Simulation summary

Q: What does r2SCAN give for Fe5AlSi4 (P4/mmm)?
A: The shear modulus is 158 GPa and the Young's modulus is 393 GPa.

Task: estimate the r2SCAN+U result for MgVO₂ (R3̄m, No. 166).
Answer: shear modulus 121 GPa and Young's modulus 295 GPa

Q: What does r2SCAN+rVV10 give for antifluorite Na2S (Fm-3m)?
A: The volume is 22.7 Å³ per atom.
Experiment gives it a volume of 23.39 Å³/atom (diffraction).

Task: estimate the r2SCAN result for Mn₃Al₄ (Immm, No. 71).
Answer: density 4.49 g/cm³, energy above competing phases 121 meV/atom, cohesive energy 3.62 eV/atom and states at Fermi level 0.53 per eV per atom

Q: What does HSE06 give for MoMn₂P₁₂ (C2/c, No. 15)?
A: The volume is 14.2 Å³ per atom.

Q: What does r2SCAN+U give for MnSn(PO₄)₂ (P2₁/m, No. 11)?
A: The bulk modulus is 44 GPa.

Q: What does HSE06 give for Ho(TeO₃)Cl (Pnma, No. 62) (remark: 4f levels left out)?
A: The calculated least direct gap is 5.21 eV.

Task: estimate the HSE06 result for NaMgVO4 (Cmcm).
Answer: calculated band gap 5.28 eV

Task: estimate the r2SCAN result for FeSi-type RuSi(201) (P2₁3, No. 198).
Answer: surface energy 2.33 J/m²

Q: What does G0W0@r2SCAN, before the exciton give for Ca2ZrTiGe2O10 (P-1)?
A: The calculated band gap by G0W0, before the exciton is 5.57 eV.

Q: What does r2SCAN+rVV10 give for zinc-blende GaBi (F-43m)?
A: The net moment is 0.00 μB per atom.

Q: What does r2SCAN+U+rVV10 give for BaSr₂Y₂Cu₂PtO₁₀ (Cm, No. 8)?
A: The net moment is 0.00 μB per atom.

Q: What does PBEsol+DMFT at 600 K with U = 5.6 eV, J = 0.1 eV and a fixed double counting give for Fe₅Co₆Si (Immm, No. 71) (u: 5.6, j: 0.1, double counting: fixed, bands: pbesol, kelvin: 600)?
A: The magnetic ions' share of the states at the poorer edge of the gap by DMFT, taken as 0 if there is no gap or a wide band sets it is 0.00 %.

Q: What does AFQMC on cohesion (against r2SCAN) give for antifluorite Mg₂Si?
A: The correction by AFQMC to the cohesive energy is -0.07 eV per atom.

Task: estimate the PBEsol result for the (31-1) surface of TiV5 (C2/m).
Answer: surface energy 2.58 J/m²

Q: What does r2SCAN give for Y₄Ni₃C₅(101) (C2/m, No. 12) (spin-unpolarized)?
A: The surface energy is 1.49 J/m².